DFT results

tetragonal VCrPt6 (P4/mmm, no. 123); MACE-MPA-0 (machine-learned potential); elastic constant C44: 131.8 GPa; Poisson's ratio (Hill average): 0.311; longitudinal speed of sound in a polycrystal: 4.781 km/s; transverse speed of sound in a polycrystal: 2.504 km/s; elastic Debye temperature: 337.3 K
tetragonal HgGaSe2 (I4/mcm, no. 140); PET-MAD-S 1.6 (machine-learned potential); volume: 24.7 Å³ per atom
Be4FeSi (F-43m); DFT-LDA; calculated smallest direct gap: 0.732 eV
Zn2VSe4 (I-4); MACE-MPA-0 (machine-learned potential); volume: 25.3 Å³ per atom
rhombohedral PdAuSn6 (R-3, no. 148); r2SCAN meta-GGA; density: 8.476 g/cm³; mean distance to the nearest neighbour: 2.696 Å; lattice constant a: 6.590 Å; lattice constant c: 15.87 Å; mean distance from the Pd site to its 6 nearest neighbours: 2.681 Å
cubic CoAl (P213, no. 198); EAM (force field); volume: 11.0 Å³ per atom
orthorhombic TiMo5 (Cmmm, no. 65), on the lattice of HfMo5; vdW-DF3-opt1; density of states within about 0.2 eV of the Fermi level: 0.498 states/eV per atom
monoclinic AlSI (P21/m, no. 11); HSE06+D3(BJ); calculated smallest direct gap: 2.252 eV
C10H16N2S2 (P-1), at 1 GPa; r2SCAN+D4 (remark: doubtful); mean electron mass: 2.36 electron masses
MnGe (P213), -3% uniaxial strain along [001]; HSE12s; density of states within about 0.2 eV of the Fermi level: 0.412 states/eV per atom; spin polarisation near the Fermi level: -50.95 %; largest spin moment on one atom: 3.518 μB [measured: unstrained MnGe (B20 cubic, P213): ordered moment = 1.83 μB (for Mn, 10 K, neutron powder diffraction)]
orthorhombic VCu2 (Cmcm, no. 63); GGA-PBEsol; density of states within about 0.4 eV of the Fermi level: 0.948 states/eV per atom
orthorhombic VNO2F6 (Cmmm, no. 65); LDA+U (remark: doubtful: it relaxed to a cell whose proportions differ from the given one's by over 8%); calculated smallest direct gap: 3.192 eV
ScCu2GeP (I4mm), on the lattice of YCu2GeP; HSEsol; calculated band gap: 0.00 eV
Sc3CuO (P4/mbm); GGA-PBEsol; reflectance at 589 nm: 47.51 %; refractive index at 589 nm: 2.622; extinction coefficient at 589 nm: 2.620; refractive index at 193 nm: 1.043; extinction coefficient at 193 nm: 1.779; lowest optical phonon at the zone centre (negative if imaginary): 91.30 cm⁻¹
tetragonal MnPt6In (P4/mmm, no. 123); WC; net moment: 0.50 μB per atom
tetragonal ZrMn2Pd9 (P4/mmm, no. 123), +2.4% uniaxial strain along [100]; OFR2; net moment: 0.72 μB per atom